Computed values

Formula & Space group & Case & Functional & Remark & Result & measured \\
\hline
hexagonal GeSiC$_2$ & P$\bar{6}$m2 & -3% strain along [1$\bar{1}$00], no Poisson relaxation & DFT-HSE06 & - & calculated E$_g$ (direct) 2.412 eV & - \\
tetragonal GaAlN$_2$ & P4/mmm & 10 GPa & DFT-PBEsol & - & volume per atom 8.6 A^3/atom & - \\
ScInN2 & P3m1 & - & DFT-PBEsol & - & calculated E$_g$ (direct) 1.445 eV & - \\
hexagonal AuIn$_2$Sn & P$\bar{6}$m2 & in the unit cell of AuAg$_2$Sn & DFT-PBEsol & - & ρλ along the c-axis 7.511 10⁻¹⁶ Ω m² & - \\
α-tantalum & - & (001)-plane biaxial strain: +3% & DFT-r2SCAN & - & electrical resistivity at 300 K 17.7 μΩ-cm & unstrained Ta (Im-3m): resistivity = 12.6 μΩ cm (273 K) \\
Nb2MoCN2 & P3m1 & - & PET-MAD-S 1.6 (machine-learned potential) & - & elastic stiffness constant C$_{44}$ 183.2 GPa; ν$_H$ 0.215; longitudinal wave speed c$_L$ in a polycrystal 7.989 km/s; transverse acoustic velocity v$_T$ in polycrystalline form 4.814 km/s; elastic Debye temperature θ$_D$ 716.6 K & - \\
hexagonal Be (beryllium) & P6$_3$/mmc & (10$\bar{1}$0)-plane biaxial strain: +1.5% & DFT-PBE & - & volume per atom 8.1 A^3/atom & unstrained Be (P63/mmc): volume = 8.11 Å³/atom (diffraction) \\
zinc blende cadmium selenide & - & (111) plane strained biaxially by +2.4%, remaining dimensions unchanged & Stillinger-Weber (force field) & - & total energy per atom referenced to zero strain 12.54 meV atom⁻¹; average in-plane stress (tensile positive) 2.896 GPa & - \\
rhombohedral LaOF (lanthanum oxyfluoride) & R$\bar{3}$m & in the unit cell of YOF & DFT-PBEsol & - & direction-averaged hole mass m$_h$ (harmonic mean) 2.014 m0 & - \\
fcc nickel hydride & - & - & DFT-PBE & - & volume per atom 6.4 A^3/atom & - \\
rhombohedral PbCdSe$_2$ & R$\bar{3}$m & - & PBE0@PBE & - & calculated bandgap 1.33 eV & - \\
VSe & P63/mmc & - & DFT (LDA) & not the ground state & density of states N(E) averaged over approximately E$_F$ ± 0.2 eV 1.149 states/eV per atom; spin polarization near the Fermi level 37.65 %; maximum atom-resolved spin moment 1.413 μ_B & - \\
rhombohedral LiO$_3$Br & R3m & - & DFT-PBE & - & calculated bandgap 3.36 eV & - \\
TiMoCu2 & Pmmm & - & WC & - & density of states N(E) averaged over approximately E$_F$ ± 0.2 eV 0.977 states/eV per atom; average v$_F$ 3.672 10⁵ m/s & - \\
B20 osmium monosilicide & - & - & DFT-PBEsol & without LO-TO splitting & highest Γ-point phonon frequency 477 cm^-1 & - \\
cubic MgAl$_2$Se$_4$ & Fd$\bar{3}$m & - & PET-MAD-S 1.6 (machine-learned potential) & - & volume per atom 22.2 A^3/atom & - \\